Calculated properties

According to r²SCAN, CoNi<sub>2</sub>S<sub>4</sub> (space group #74) has a density of 4.96 g/cm³, an energy above competing phases of -7 meV/atom, a cohesive energy of 4.22 eV/atom and a states at Fermi level of 0.44 per eV per atom.
At the r²SCAN level, ZrTi2Zn2 (space group I4/mmm) shows a volume of 16.9 Å³ per atom.
According to r²SCAN, V<sub>2</sub>O<sub>5</sub> (vanadia) (space group #43) has a density of 2.28 g/cm³ and a cohesive energy of 5.79 eV/atom. When V2O5 (Pmmn) is measured, the density is 3.357 g/cm³ and the cohesive energy is 5.68 eV per atom (atomization enthalpy at 298 K, from measured heats, thermochemical cycle).
According to HSE, AgYTl<sub>4</sub>Te<sub>4</sub> (space group #11) has a calculated least direct gap of 1.60 eV.
According to r²SCAN, PbRh<sub>3</sub>CsS<sub>2</sub> (space group #166) has a net moment of 0.00 μB per atom.
At the the Bethe-Salpeter equation (on r2SCAN's bands, from HSE06's gap) level, TaZnO<sub>3</sub>F (space group #38) (gap: HSE06) shows a photon energy of the first bright exciton (counted from HSE06's gap) of 4.18 eV.
At the r²SCAN level, PdHgRb<sub>2</sub>F<sub>6</sub> (space group #127) shows a volume of 17.0 Å³ per atom.
According to r2SCAN+D4, SiH<sub>2</sub>Br<sub>2</sub> (space group #41) has a density of 2.54 g/cm³ and an energy above competing phases of 4 meV/atom.
According to r²SCAN, RuCs<sub>2</sub>O<sub>3</sub> (space group #190) has a largest atomic moment of 0.87 μB, a magnetisation of 0.00 T and a lead of parallel spins over the best other order of -1 meV per magnetic atom.
According to r²SCAN, Ho2SbTe (space group P-6m2) (remark: 4f moments left out) has a net moment of 0.00 μB per atom.
According to r2SCAN+U, CrCo<sub>3</sub>Li<sub>4</sub>O<sub>8</sub> (space group #156) has a volume of 8.2 Å³ per atom.
At the r2SCAN+U level, LiMn2F7 (space group C2/c) shows a volume of 11.4 Å³ per atom.
At the r2SCAN+rVV10 level, CrAsO<sub>3</sub> (chromium(III) arsenite) (space group #182) shows a volume of 12.9 Å³ per atom.
At the r2SCAN+D4 level, GeTe (germanium monotelluride) (space group #62) shows a density of 5.79 g/cm³. In experiments on GeTe (R3m), the density is 6.2 g/cm³.
According to r²SCAN, Ir<sub>6</sub>OsMn<sub>6</sub> (space group #139) has an energy of formation of -0.37 eV per atom.
At the r²SCAN level, BaHgSnS4 (space group Ama2) shows a volume of 28.6 Å³ per atom. Experimentally, BaHgSnS4 (Pnn2) has a volume of 27.66 Å³/atom (diffraction).
According to r2SCAN+rVV10, NaLuTe2 (space group P-3m1) has a density of 6.23 g/cm³, an energy above competing phases of 10 meV/atom and a cohesive energy of 4.16 eV/atom.
At the r²SCAN level, La4Nb2N7 (space group P4/mmm) shows a calculated band gap of 0.00 eV.
At the optB86b-vdW level, LuOCl (lutetium oxychloride) (space group #129) shows an energy of formation of -3.21 eV per atom. Experimentally, LuOCl (R-3m) has a formation enthalpy of -976.9 kJ/mol (powder, average of published experimental values).
According to r²SCAN, Ru<sub>3</sub>Gd<sub>2</sub>Ge<sub>5</sub> (space group #72) has a largest atomic moment of 7.06 μB, a magnetisation of 0.00 T, a size of the spin polarisation at Fermi level of 0.0 % and a lead of parallel spins over the best other order of -8 meV per magnetic atom.
At the HSE level, γ-YDS shows a calculated least direct gap of 6.80 eV.
At the r²SCAN level, Eu4B2O9 (space group P-1) shows a density of 6.42 g/cm³, an energy above competing phases of 32 meV/atom and a cohesive energy of 6.14 eV/atom.
At the r²SCAN level, VNiB3 (space group Cmcm) shows a largest atomic moment of 0.17 μB, a magnetisation of 0.00 T, a size of the spin polarisation at Fermi level of 0.0 % and a lead of parallel spins over the best other order of -1 meV per magnetic atom.
At the GGA-PBE level, Ni6SiAs2 (space group P-62m) shows a volume of 12.2 Å³ per atom.